Computed values

At the DFT (PBEsol) level, the orthorhombic TiIrSi (010) surface in Pnma (7.7 Å thick film) shows a theoretical Eg of 0.00 eV.
At the HSE06@PBE level, monoclinic InGaAlP3 in Cm shows a theoretical Eg of 2.20 eV.
At the r2SCAN meta-GGA level, trigonal Ta3Nb3C2N in P3 shows a theoretical Eg of 0.00 eV.
At the HSE06@PBE level, tetragonal LiBeP in P4/nmm shows a theoretical Eg of 1.84 eV.
According to HSE06@PBE, LiBaPdH3 in P63/mmc has a theoretical Eg of 2.29 eV.
At the rev-vdW-DF2 level, a 2D slab of hexagonal boron nitride in P-6m2 (N = 4 layers) shows a theoretical Eg of 4.29 eV. In experiments on BN (P-6m2), the optical gap is 6.15 eV (nanostructure, 1 layer, 4 K, deep-UV reflectance contrast).
According to revPBE, the trigonal Rb2PdC2 (11-20) surface in P-3m1 (10.7 Å thick film) has a theoretical Eg of 0.97 eV. Measurements on Rb2PdC2 (P-3m1) find an optical gap of 2.77 eV (at the absorption edge's inflection point, at an unstated temperature, by diffuse reflectance, on a powder).
At the optB88-vdW level, monoclinic SnSSe in Cm shows a theoretical Eg of 0.62 eV. In the lab, SnSSe (alloy, P-3m1) shows a band gap of 1.59 eV (nanostructure, diffuse reflectance).